First-principles data

Measurements on MgGeO3 (high clinopyroxene, C2/c) find a = 9.59, b = 8.923, c = 5.155 Å (40 K, X-ray powder diffraction, on the paper's own axes). Measurements on MgGeO3 (ilmenite, R-3) at ambient pressure find a density of 4.97 g/cm³. When clinopyroxene MgGeO3 (C2/c) (at 4.5 GPa) is calculated with PBE, the unit cell dimension a is 9.622 Å, the lattice parameter b is 8.943 Å, the unit cell dimension c is 5.188 Å, the mass density is 4.386 g/cm^3, the average nearest-neighbor distance ⟨d_NN⟩ is 1.819 Å and the minimum first-shell distance around Mg is 2.027 Å.
When CrMoC2 (R-3m) (at 9 GPa) is calculated with PBE, the unit cell dimension a is 3.006 Å, the unit cell dimension c is 14.32 Å, the mass density is 7.646 g/cm^3, the average nearest-neighbor distance ⟨d_NN⟩ is 2.084 Å and the Cr-site bond length averaged over the 6 nearest neighbours is 2.061 Å.
We ran PBE on WTi4C5 (R-3m) (+2.4% uniaxial strain along [0001]) and found that its unit cell dimension a is 3.049 Å, its unit cell dimension c is 38.63 Å, its mass density is 6.972 g/cm^3, its average nearest-neighbor distance ⟨d_NN⟩ is 2.172 Å, its minimum first-shell distance around Ti is 2.163 Å and its longest Ti bond length in the first coordination shell is 2.198 Å.
We ran PBEsol on Mn2FeTe3 (R-3c) (+1.5% biaxial strain in the (0001) plane) and found that its unit cell dimension a is 7.211 Å, its unit cell dimension c is 15.61 Å, its mass density is 7.773 g/cm^3, its average nearest-neighbor distance ⟨d_NN⟩ is 2.637 Å, its minimum first-shell distance around Te is 2.705 Å and its longest Te bond length in the first coordination shell is 2.775 Å.
When YFe4P2 (P42/mnm) is calculated with PBE, the unit cell dimension a is 7.018 Å and the unit cell dimension c is 3.608 Å.
When HfZr2TiO8 (P-42m) (+1.5% uniaxial strain along [001]) is calculated with PBEsol, the unit cell dimension a is 5.026 Å, the unit cell dimension c is 5.109 Å, the mass density is 6.906 g/cm^3, the average nearest-neighbor distance ⟨d_NN⟩ is 1.995 Å, the minimum first-shell distance around Zr is 2.088 Å and the longest Zr bond length in the first coordination shell is 2.339 Å.
We ran PBE on SnHfSiO6 (P2) (-2% biaxial strain in the (001) plane) and found that its unit cell dimension a is 5.522 Å, its lattice parameter b is 6.229 Å, its unit cell dimension c is 5.829 Å, its mass density is 3.880 g/cm^3, its average nearest-neighbor distance ⟨d_NN⟩ is 1.766 Å and its minimum first-shell distance around Hf is 1.936 Å.
We ran PBEsol on Sn3Ge3N8 (P-6) and found that its unit cell dimension a is 8.412 Å, its unit cell dimension c is 3.243 Å, its mass density is 5.733 g/cm^3, its average nearest-neighbor distance ⟨d_NN⟩ is 1.897 Å, its minimum first-shell distance around N is 1.837 Å and its longest N bond length in the first coordination shell is 2.089 Å.
We ran PBEsol on GaAl3As4 (Cm) and found that its unit cell dimension a is 13.31 Å, its lattice parameter b is 4.016 Å, its unit cell dimension c is 6.951 Å, its mass density is 4.087 g/cm^3, its average nearest-neighbor distance ⟨d_NN⟩ is 2.457 Å and its β (conventional cell) is 100.1 deg.
When PZT 50/50 (Pb2ZrTiO6) (Pmm2) is calculated with PBEsol, the unit cell dimension a is 4.012 Å, the lattice parameter b is 7.941 Å, the unit cell dimension c is 4.264 Å, the mass density is 7.939 g/cm^3 and the average nearest-neighbor distance ⟨d_NN⟩ is 2.036 Å.
We ran r2SCAN+D3(BJ) on Sb4SeTe5 (P1) (+1% biaxial strain in the (100) plane) and found that its unit cell dimension a is 4.220 Å, its lattice parameter b is 7.408 Å, its unit cell dimension c is 10.62 Å, its mass density is 6.197 g/cm^3, its average nearest-neighbor distance ⟨d_NN⟩ is 2.953 Å and its minimum first-shell distance around Sb is 2.764 Å.
When MnPtNi2 (Pmmm) (+1% uniaxial strain along [001]) is calculated with PBE, the unit cell dimension a is 2.696 Å, the lattice parameter b is 3.611 Å, the unit cell dimension c is 5.304 Å, the mass density is 11.82 g/cm^3, the average nearest-neighbor distance ⟨d_NN⟩ is 2.607 Å and the minimum first-shell distance around Mn is 2.601 Å.
When CuBiOTe (P4/nmm) is measured, a = 4.039, c = 9.527 Å (293 K, neutron powder diffraction). When CuBiOTe (P4/nmm) is calculated with r²SCAN, the unit cell dimension a is 4.030 Å, the unit cell dimension c is 9.641 Å, the mass density is 8.826 g/cm^3, the average nearest-neighbor distance ⟨d_NN⟩ is 2.501 Å, the minimum first-shell distance around Te is 2.648 Å and the longest Te bond length in the first coordination shell is 2.648 Å.
When Cs2Nb2I3Br3 (Amm2) (-1% biaxial strain in the (001) plane) is calculated with LDA, the unit cell dimension a is 5.693 Å, the lattice parameter b is 7.907 Å, the unit cell dimension c is 14.23 Å, the mass density is 5.559 g/cm^3, the average nearest-neighbor distance ⟨d_NN⟩ is 2.856 Å and the minimum first-shell distance around Br is 2.670 Å.
When In2PSb (R3m) (-0.75% uniaxial strain along [0001]) is calculated with r²SCAN, the unit cell dimension a is 4.409 Å, the unit cell dimension c is 21.54 Å, the mass density is 5.252 g/cm^3, the average nearest-neighbor distance ⟨d_NN⟩ is 2.628 Å, the minimum first-shell distance around P is 2.550 Å and the longest P bond length in the first coordination shell is 2.650 Å.
Experiment gives B6P (R-3m) a = 5.984, c = 11.85 Å (rhombohedral, hexagonal axes) and a density of 2.6 g/cm³ (crystal or theoretical maximum density). When boron subphosphide (B6P) (R-3m) is calculated with PBE, the unit cell dimension a is 5.994 Å, the unit cell dimension c is 11.85 Å, the mass density is 2.589 g/cm^3 and the average nearest-neighbor distance ⟨d_NN⟩ is 1.769 Å.
We ran PBE on Sc3Zn2InO8 (Cm) (+0.5% biaxial strain in the (010) plane) and found that its unit cell dimension a is 17.96 Å, its lattice parameter b is 3.394 Å, its unit cell dimension c is 5.975 Å, its mass density is 4.663 g/cm^3, its average nearest-neighbor distance ⟨d_NN⟩ is 2.049 Å and its minimum first-shell distance around Zn is 1.994 Å.
In experiments on Zr2Ag (I4/mmm), a = 3.253 Å (C11b). We ran PBEsol on Zr2Ag (I4/mmm) and found that its unit cell dimension a is 3.204 Å, its unit cell dimension c is 12.02 Å, its mass density is 7.815 g/cm^3 and its average nearest-neighbor distance ⟨d_NN⟩ is 2.991 Å.
We ran PBEsol on CoPt2NiSi4 (Pm) (+1% uniaxial strain along [001]) and found that its unit cell dimension a is 5.301 Å, its lattice parameter b is 3.390 Å, its unit cell dimension c is 5.890 Å, its mass density is 9.727 g/cm^3, its average nearest-neighbor distance ⟨d_NN⟩ is 2.310 Å and its minimum first-shell distance around Pt is 2.368 Å.
We ran PBE on InGaP2 (Cm) and found that its unit cell dimension a is 15.03 Å, its lattice parameter b is 4.039 Å, its unit cell dimension c is 9.680 Å, its mass density is 4.342 g/cm^3, its average nearest-neighbor distance ⟨d_NN⟩ is 2.435 Å and its β (conventional cell) is 105.7 deg.
When BiSbSeTe2 (P1) is calculated with r2SCAN+D3(BJ), the unit cell dimension a is 4.258 Å, the lattice parameter b is 7.364 Å, the unit cell dimension c is 10.49 Å, the mass density is 6.881 g/cm^3, the average nearest-neighbor distance ⟨d_NN⟩ is 2.921 Å and the minimum first-shell distance around Te is 2.918 Å.
When RuFe6 (C2/m) (+3% uniaxial strain along [010]) is calculated with PBEsol, the unit cell dimension a is 16.09 Å, the lattice parameter b is 4.116 Å, the unit cell dimension c is 2.461 Å, the mass density is 8.926 g/cm^3, the average nearest-neighbor distance ⟨d_NN⟩ is 2.411 Å and the minimum first-shell distance around Ru is 2.461 Å.
Measurements on unstrained HfTiO4 (Pbcn) find a density of 7.21 g/cm³. When HfTiO4 (C2/m) (+3% biaxial strain in the (010) plane) is calculated with PBE, the unit cell dimension a is 11.32 Å, the lattice parameter b is 3.855 Å, the unit cell dimension c is 7.955 Å, the mass density is 5.931 g/cm^3, the average nearest-neighbor distance ⟨d_NN⟩ is 1.983 Å and the longest O bond length in the first coordination shell is 2.197 Å.
We ran PBEsol on VRuNb2O8 (Immm) (+2% biaxial strain in the (001) plane) (remark: doubtful) and found that its unit cell dimension a is 6.021 Å, its lattice parameter b is 6.769 Å, its unit cell dimension c is 6.622 Å, its mass density is 5.732 g/cm^3, its average nearest-neighbor distance ⟨d_NN⟩ is 1.987 Å and its minimum first-shell distance around Ru is 1.997 Å.
In the lab, unstrained TiO2 (rutile, P42/mnm) shows a density of 4.23 g/cm³. When titanium dioxide (TiO2) (Pnma) (+1.5% biaxial strain in the (001) plane) is calculated with PBE, the unit cell dimension a is 6.067 Å, the lattice parameter b is 3.828 Å, the unit cell dimension c is 8.852 Å, the mass density is 2.580 g/cm^3, the average nearest-neighbor distance ⟨d_NN⟩ is 1.867 Å and the minimum first-shell distance around Ti is 1.817 Å.
When Zr2TiMoSi8 (P2) is calculated with PBE, the unit cell dimension a is 6.082 Å, the lattice parameter b is 4.916 Å, the unit cell dimension c is 6.103 Å, the mass density is 5.017 g/cm^3, the average nearest-neighbor distance ⟨d_NN⟩ is 2.564 Å and the β (conventional cell) is 92.07 deg.
When Sr2CoMoO6 (Fm-3m) (at 4.5 GPa) is calculated with PBE, the unit cell dimension a is 7.860 Å, the mass density is 5.828 g/cm^3, the average nearest-neighbor distance ⟨d_NN⟩ is 2.102 Å and the Co-site bond length averaged over the 6 nearest neighbours is 2.008 Å.
We ran PBEsol on Ge5Sn (I-4m2) (-0.75% uniaxial strain along [001]) and found that its unit cell dimension a is 4.128 Å, its unit cell dimension c is 17.39 Å, its mass density is 5.398 g/cm^3, its average nearest-neighbor distance ⟨d_NN⟩ is 2.503 Å, its minimum first-shell distance around Sn is 2.602 Å and its longest Sn bond length in the first coordination shell is 2.602 Å.
Measurements on Bi (Cmce) find a = 4.53, c = 4.87 Å (film, 1 layer, 295 K, STM, on the paper's own axes). Measurements on unstrained Bi (native bismuth, R-3m) find a density of 9.8 g/cm³. When bismuth-IV (Cmce) (-0.5% biaxial strain in the (001) plane) is calculated with PBE, the unit cell dimension a is 11.51 Å, the lattice parameter b is 6.768 Å, the unit cell dimension c is 6.660 Å, the mass density is 10.70 g/cm^3, the average nearest-neighbor distance ⟨d_NN⟩ is 3.322 Å and the minimum first-shell distance around Bi is 3.290 Å.
When ZrPtS4 (P2/m) (-1.6% biaxial strain in the (100) plane) is calculated with PBE+D3(BJ), the unit cell dimension a is 5.699 Å, the lattice parameter b is 3.551 Å, the unit cell dimension c is 5.732 Å, the mass density is 5.943 g/cm^3, the average nearest-neighbor distance ⟨d_NN⟩ is 2.443 Å and the minimum first-shell distance around Zr is 2.536 Å.
When Cr5B4C2 (Cmmm) is calculated with PBE, the unit cell dimension a is 2.860 Å, the lattice parameter b is 19.97 Å and the unit cell dimension c is 3.102 Å.
When CuZr (Pm-3m) is measured, a = 3.262 Å (CsCl type). When CuZr (amorphous) is measured, the density is 7.3 g/cm³. When CuZr (Pm-3m) is calculated with PBEsol, the unit cell dimension a is 3.222 Å, the mass density is 7.682 g/cm^3 and the average nearest-neighbor distance ⟨d_NN⟩ is 2.790 Å.